Computed values

Q: What does LDA give for Ni2RuW2Si4 (P3m1, #156)?
A: The atomic volume is 14.3 Å³ per atom.

Task: estimate the mBEEF result for Cu9CrSc2 (P4/mmm, #123) (on the lattice of Sc2CrNi9).
Answer: D(E) averaged from about 0.4 eV below to about 0.4 eV above EF 0.545 states/eV per atom, spin polarization P close to the Fermi level -3.03 % and maximum site-projected spin moment 3.680 Bohr magnetons

Task: estimate the MACE-MPA-0 (machine-learned potential) result for MnTlNaH6 (F-43m, #216) (remark: not the ground state).
Answer: wavenumber of the lowest-lying optical phonon at the Brillouin zone centre (negative if imaginary) -319.4 cm^-1

Q: What does BEEF-vdW give for CaSi4O4 (I4_1/amd, #141)?
A: The hole conductivity effective mass (directional harmonic mean) is 1.033 m₀.

Q: What does PBEsol give for VAu2BaSe4 (I222, #23) (spins ferromagnetic)?
A: The net magnetization is 0.13 μB per atom.

Task: estimate the HSE06 result for InCuAg4 (F-43m, #216) (remark: doubtful: it includes the strain energy of another functional's geometry).
Answer: E_f 0.20 eV/atom

Q: What does HSE06 give for LaPS (Pnma, #62) (+1.5% uniaxial strain along [100])?
A: The longest S–neighbour distance in the first coordination sphere is 3.036 Å and the mean transverse normal strain is -0.291 %.

Q: What does r2SCAN give for Mo4SiC2P (P-6m2, #187)?
A: The D(E) averaged from about 0.2 eV below to about 0.2 eV above EF is 0.610 states/eV per atom.

Q: What does PET-OMat-S (machine-learned potential) give for AlGaAsSb (Pmc2_1, #26) (remark: without LO-TO splitting)?
A: The top zone-centre optical mode is 336 cm^-1.

Task: estimate the PBEsol result for RuPd2ZrSi4 (Pm, #6).
Answer: atomic volume 15.1 Å³ per atom

Q: What does PBEsol+D3(BJ) give for CTe2 (P4_2/mnm, #136)?
A: The atomic volume is 29.0 Å³ per atom.

Task: estimate the WC result for B3 MgTe (+1% biaxial strain in the (110) plane).
Answer: theoretical band-gap energy 2.22 eV
In experiments on unstrained MgTe (F-43m), the band gap is 3.6 eV.

Task: estimate the LAK result for Ti2Se3Te (P3m1) (on the lattice of Mo2Se3Te).
Answer: D(E) averaged from about 0.2 eV below to about 0.2 eV above EF 0.479 states/eV per atom

Task: estimate the HISS result for Al6Ga2Mn (P-6, #174).
Answer: theoretical band-gap energy 0.00 eV

Task: estimate the PBEsol result for ScLa2Te (Cmme, #67).
Answer: atomic volume 31.9 Å³ per atom

Q: What does r2SCAN give for NiAs-type SnPt?
A: The atomic volume is 20.3 Å³ per atom.
In experiments on it, the volume is 19.91 Å³/atom (diffraction).